Ca2CdAs2 (Cmc21): theory against experiment

### Band gap
| source | value | notes |
|---|---|---|
| r²SCAN+rVV10 | 1.36 eV | calculated |
| DFT-LDA | 0.80 eV | calculated |
| GGA-PBEsol | 0.91 eV | calculated |
| GGA-PBE | 0.86 eV | calculated |
| DD-RSH-CAM with spin-orbit coupling | 1.65 eV | calculated |
| r²SCAN | 1.35 eV | calculated |
| GW (G0W0@r²SCAN) | 1.86 eV | calculated |
| HSE06, with r²SCAN's spin-orbit correction | 1.43 eV | calculated |
| DD-r²SCANH | 1.84 eV | calculated |
| HSE | 1.58 eV | calculated |
| evGW0 | 1.88 eV | calculated |
| HSEsol | 1.51 eV | calculated |
| rev-vdW-DF2 | 0.84 eV | calculated |
| GAM | 0.89 eV | calculated |
| expt. | 1.0 eV | UV/vis absorption |

### Volume
| source | value | notes |
|---|---|---|
| GGA-PBE | 25.88 Å³/atom | calculated |
| r²SCAN | 25.48 Å³/atom | calculated |
| HSE | 25.68 Å³/atom | calculated |
| SevenNet-0 (machine-learned potential) | 26.06 Å³/atom | calculated |
| SevenNet-l3i5 (machine-learned potential) | 25.9 Å³/atom | calculated |
| rev-vdW-DF2 | 25.3 Å³/atom | calculated |
| HSE06+D3 | 23.76 Å³/atom | calculated |
| GGA-PBEsol | 24.59 Å³/atom | calculated |
| HSEsol | 24.82 Å³/atom | calculated |
| r²SCAN+rVV10 | 25.05 Å³/atom | calculated |
| DFT-LDA | 23.66 Å³/atom | calculated |
| optB86b-vdW | 24.85 Å³/atom | calculated |
| expt. | 25.44 Å³/atom | 296 K, diffraction |